Simulation summary

AgSn3 (space group R-3m) by PBEsol → lowest optical phonon at the zone centre (negative if imaginary) 77.69 cm⁻¹
Ga5AlN2P4 (space group P3m1) by PBEsol → lowest optical phonon at the zone centre (negative if imaginary) 49.47 cm⁻¹
CaCuN (space group #131) by r2SCAN → lattice constant a 3.678 Å, lattice constant c 6.764 Å, density 4.269 g/cm³, mean distance to the nearest neighbour 2.059 Å
B2 RuAl, +0.75% biaxial strain parallel to (110) by r2SCAN → volume 13.4 Å³ per atom [measured: unstrained RuAl (Pm-3m): volume 13.39 Å³/atom (diffraction)]
CuSiO3 (space group #51), -0.5% biaxial strain parallel to (001) by RS-DDH (remark: not the ground state) → computed band gap 4.67 eV [measured: unstrained CuSiO3 (dehydrated dioptase, R-3): band gap 3.52 eV (powder, 300 K, UV-VIS reflectance)]
PbSe2 (space group I4/mcm), -1.5% uniaxial strain along [100] by r2SCAN → lattice constant c 7.820 Å, density 7.420 g/cm³, mean distance to the nearest neighbour 2.644 Å, shortest distance from Se to its first shell of neighbours 2.377 Å, longest distance from Se to its first shell of neighbours 2.377 Å, mean transverse strain 0.681 % [measured: unstrained PbSe2 (I4/mcm): a = 6.427, c = 7.703 Å (powder X-ray diffraction)]
BiSI (space group #156) by HSE06+D3(BJ) → highest zone-centre vibration of the computed cell 251.7 cm⁻¹
BaAs (space group #189) by r2SCAN → lowest optical phonon at the zone centre (negative if imaginary) 67.81 cm⁻¹, mean lattice thermal conductivity at 300 K 2.155 W/(m K), lattice thermal conductivity across the c axis at 300 K 2.222 W/(m K), lattice thermal conductivity along the c axis at 300 K 2.021 W/(m K), mean lattice thermal conductivity at 300 K with a single isotope of each element 2.160 W/(m K)